DFT results

Within r2SCAN+rVV10, monoclinic TlSeCl (P2) is found to have a volume per atom of 28.3 Å³/atom.
Within DFT-r2SCAN, monoclinic Tb2(AsO4)(PO4) (Pc) is found to have a volume per atom of 11.9 Å³/atom.
Y2Zn3Si (P3m1) was studied in DFT-r2SCAN, where its volume per atom equals 19.6 Å³/atom.
When BaAgP (P63/mmc) is measured, the volume is 25.76 Å³/atom (diffraction). Within r2SCAN+rVV10, hexagonal BaAgP (P6_3/mmc) is found to have a volume per atom of 25.7 Å³/atom.
hexagonal cesium lithium tungstate (P6_3) (no spin) was studied in DFT-r2SCAN, where its volume per atom equals 19.5 Å³/atom.
Within r2SCAN+rVV10, tetragonal ThOsBe (I4_1md) is found to have a volume per atom of 18.6 Å³/atom.
tetragonal Hf2ReSi2 (P4/mbm) was studied in DFT-r2SCAN, where its volume per atom equals 16.2 Å³/atom.
cubic MgHg3 (Pm-3m) was studied in DFT-r2SCAN, where its volume per atom equals 22.3 Å³/atom.
Within DFT-PBE, In2TeSe2 (Cm) is found to have a volume per atom of 32.6 Å³/atom.
When BiCuS2 (Pnma) is measured, the volume is 21.85 Å³/atom (diffraction). Within DFT-HSE06, rhombohedral BiCuS2 (R-3m) is found to have a volume per atom of 20.1 Å³/atom.
Within DFT-r2SCAN, monoclinic lithium aluminum sulfate (C2/m) is found to have a volume per atom of 10.8 Å³/atom.
hexagonal CaTlGa (P6_3mc) was studied in DFT-PBE, where its volume per atom equals 25.6 Å³/atom.
Within DFT-PBEsol, TcOsAl2 (P4/nmm) is found to have a volume per atom of 13.7 Å³/atom.
Within DFT-r2SCAN, CsZnAlS3 (Amm2) is found to have a volume per atom of 24.9 Å³/atom.
Within DFT-r2SCAN, rhombohedral RaPb2P2 (R-3m) is found to have a volume per atom of 31.8 Å³/atom.
hexagonal TlPt2S3 (P6_3mc) was studied in r2SCAN+rVV10, where its volume per atom equals 21.6 Å³/atom.
ZrSBr (Pmmn) was studied in DFT-PBE, where its volume per atom equals 28.2 Å³/atom.
Within DFT-r2SCAN, tetragonal Ag2CuTaS4 (P-42m) is found to have a volume per atom of 25.4 Å³/atom.
Within DFT-r2SCAN, hexagonal Zr2NSe (P6_3/mmc) is found to have a volume per atom of 16.0 Å³/atom.
Experimentally, Ga2O3 (C2/m) has a volume of 10.44 Å³/atom (273 K, diffraction). monoclinic gallium oxide (C2) was studied in DFT-r2SCAN, where its volume per atom equals 10.8 Å³/atom.
rhombohedral In3PTe2 (R3m) was studied in DFT-r2SCAN, where its volume per atom equals 33.4 Å³/atom.
Within DFT-r2SCAN, tetragonal ScFeAl5 (P4/mmm) is found to have a volume per atom of 16.3 Å³/atom.
rhombohedral Th2CO (R-3m) was studied in DFT-r2SCAN, where its volume per atom equals 17.8 Å³/atom.
Within r2SCAN+rVV10, orthorhombic Cs2GeI4 (Fmm2) is found to have a volume per atom of 46.2 Å³/atom.
tetragonal Y2NbRu3 (P4/mmm) was studied in DFT-r2SCAN, where its volume per atom equals 18.2 Å³/atom.
Measurements on AgI3O8 (I-4) find a volume of 16.15 Å³/atom (293 K, diffraction). Within r2SCAN+rVV10, beta-AgI3O8 is found to have a volume per atom of 15.6 Å³/atom.
trigonal In2MoS2 (P-3m1) was studied in r2SCAN+rVV10, where its volume per atom equals 21.1 Å³/atom.
Experimentally, LiAu3 (Pm-3m) has a volume of 15.68 Å³/atom (diffraction). Within DFT-r2SCAN, LiAu3 (I4/mmm) is found to have a volume per atom of 16.4 Å³/atom.
Within DFT-r2SCAN, tetragonal HfTiZn (I4mm) is found to have a volume per atom of 17.8 Å³/atom.
K2PdC2 (P-3m1) was studied in DFT-r2SCAN, where its volume per atom equals 23.8 Å³/atom.
LiSi2P5 (P21/m) was studied in r2SCAN+rVV10, where its volume per atom equals 20.0 Å³/atom.
rhombohedral La2CoGaO6 (R-3) (no spin) was studied in r2SCAN+U, where its volume per atom equals 11.4 Å³/atom.